Calculated properties

ZrSiO4 (P63mc, hexagonal), (0001) plane strained biaxially by +1% by SevenNet-0 (machine-learned potential) -> strain energy E_s 1.708 meV/atom, direction-averaged in-plane stress σ_ip (positive for tension) 1.152 GPa
As, 2D sheet by HSE06@PBE -> calculated electronic band gap 2.23 eV
smithsonite (ZnCO3) (R-3c, rhombohedral), +2.25% biaxial strain parallel to (0001), zero out-of-plane strain by MACE-MPA-0 (machine-learned potential) -> strain energy E_s 9.202 meV/atom, direction-averaged in-plane stress σ_ip (positive for tension) 6.332 GPa
PdNi2 (Immm, orthorhombic), (010) plane strained biaxially by +2% by PBE -> D(E) averaged from about 0.2 eV below to about 0.2 eV above E_F 1.592 states/eV per atom, near-E_F spin polarization -81.02 %, highest spin magnetic moment among all atomic sites 0.749 μB
PrMn5Sn (Pnma) by PBE -> ΔH_f 0.04 eV atom⁻¹
CaPd2 (Fd-3m, cubic), at the lattice parameters of BaPd2 by PET-OMat-S (machine-learned potential) (remark: without LO-TO splitting) -> highest phonon wavenumber at q = 0 (without LO–TO splitting) 162 1/cm
M'-YTaO4, Pc before optimization by r2SCAN (remark: doubtful: it includes the strain energy of another functional's geometry) -> ΔH_f -3.57 eV atom⁻¹; vs lab value: formation enthalpy -2067 kJ/mol (M' monoclinic, powder, 298 K, oxide melt solution calorimetry with literature oxide enthalpies)
GaAl5P3As3 (Cm, monoclinic) by PET-OMat-S (machine-learned potential) -> G_H 42.97 GPa, VRH Young's modulus 107.7 GPa, Poisson's ratio (Hill) 0.253, Vickers hardness (empirical model) 6.488 GPa, longitudinal wave speed c_L in a polycrystal 6.310 km/s, transverse acoustic velocity v_T in polycrystalline form 3.630 km/s
YScInN3 (Cmcm, orthorhombic) by PBE -> ΔH_f -1.05 eV atom⁻¹
Li2AgNbO4 (P-6m2, hexagonal), pressurized to 8 GPa by PBE -> D(E) averaged from about 0.2 eV below to about 0.2 eV above E_F 0.196 states/eV per atom
Ta3SbO10 (Pm, monoclinic) by MACE-MPA-0+D3(BJ) (machine-learned potential) -> bulk modulus B_0 193 GPa
TiSiO4 (Cmmm, orthorhombic), at the lattice parameters of SnSiO4 by PBEsol -> Θ_D (elastic) 863.3 K
RuCoNiAl6 (P3m1), on the lattice of RuCoNiSi6 by PBE -> D(E) averaged from about 0.2 eV below to about 0.2 eV above E_F 0.449 states/eV per atom
theta-CuGa2 (P4/mmm) by LDA -> D(E) averaged from about 0.2 eV below to about 0.2 eV above E_F 0.241 states/eV per atom, average v_F 11.50 10⁵ m/s
Pb3Ti2SnO9 (P4mm, tetragonal), (001) plane strained biaxially by -2.4% by r2SCAN -> lattice parameter a 3.866 Å, unit-cell edge length c 13.56 Å, mass density 8.029 g/cc, mean NN distance 2.029 Å, distance from titanium to the closest atom in its first coordination shell 1.761 Å, maximum first-shell Ti–neighbour separation r_max 2.610 Å
NbV (Cmmm) by PBE -> V/N 15.9 Å³ per atom
HgCdSe2 (P3m1, trigonal) by PET-OMAD-S (machine-learned potential) -> elastic stiffness coefficient c44 11.54 GPa, Poisson's ratio (Hill) 0.379, longitudinal wave speed c_L in a polycrystal 3.156 km/s, transverse acoustic velocity v_T in polycrystalline form 1.395 km/s, Θ_D (elastic) 153.5 K
HfSiO4 (F-43m, cubic), at the lattice parameters of TiSiO4 by PBE (remark: without LO-TO splitting) -> highest phonon wavenumber at q = 0 (without LO–TO splitting) 1233 1/cm; vs lab value: unstrained HfSiO4 (I41/amd): highest zone-centre phonon 1022 cm⁻¹ (powder, Raman spectroscopy)
rutile HfO2 by PBEsol -> static k value 26.1; vs lab value: HfO2 (phase not stated): static permittivity 25 (bulk value)
LuFe2 (Fd-3m, cubic) by PBEsol -> mass density 10.97 g/cc, mean NN distance 2.628 Å, lattice parameter a 7.029 Å, average of the 16 shortest interatomic distances from the Lu site 2.946 Å; vs lab value: a = 7.217 Å
Ta2B (I4/mcm, tetragonal) by PBEsol -> lattice parameter a 5.755 Å, unit-cell edge length c 4.850 Å, mass density 15.41 g/cc, mean NN distance 2.450 Å; vs lab value: a = 5.778, c = 4.864 Å (CuAl2 type, X-ray diffraction), density 15.16 g/cm³ (X-ray)
GeSe, 2D sheet by PET-OMat-S (machine-learned potential) -> lowest zone-center optical phonon frequency (negative if imaginary) 69.10 1/cm
ZrSn4S8Se2 (P3m1, trigonal), (0001) plane strained biaxially by +1.5% by PBE+D3(BJ) -> lattice strain Δd/d_0 of the (0001) planes -1.244 %
W3Mo (P2/m, monoclinic) by TPSS -> calculated electronic band gap 0.00 eV
Janus SnSSe, (0001) plane strained biaxially by -1.5% by LDA (remark: doubtful) -> directionally averaged hole effective mass (harmonic mean) 0.416 m_0
BaMgF4 (R-3m) by PBEsol -> V/N 14.7 Å³ per atom; vs lab value: BaMgF4 (Cmc21): volume 14.47 Å³/atom (150 K, diffraction)
SnS2, sheet, +0.75% biaxial strain in its plane by PBEsol (remark: without LO-TO splitting) -> highest phonon wavenumber at q = 0 (without LO–TO splitting) 352 1/cm
MoP (P63/mmc) by MACE-MPA-0 (machine-learned potential) -> ΔH_f -0.09 eV atom⁻¹
rock-salt SnP (Fm-3m, cubic) by PBEsol (remark: doubtful) -> average v_F 13.92 10⁵ m/s
YSc2GaN4 (C2/m), on the lattice of YSc2InN4 by LDA -> calculated electronic band gap 0.47 eV
TiNbCo6 (P-6m2, hexagonal) by MACE-MPA-0 (machine-learned potential) -> V/N 12.1 Å³ per atom
rock-salt CaS, (001) plane strained biaxially by -1.5% by WC (remark: doubtful) -> effective mass of electrons 0.41 m_0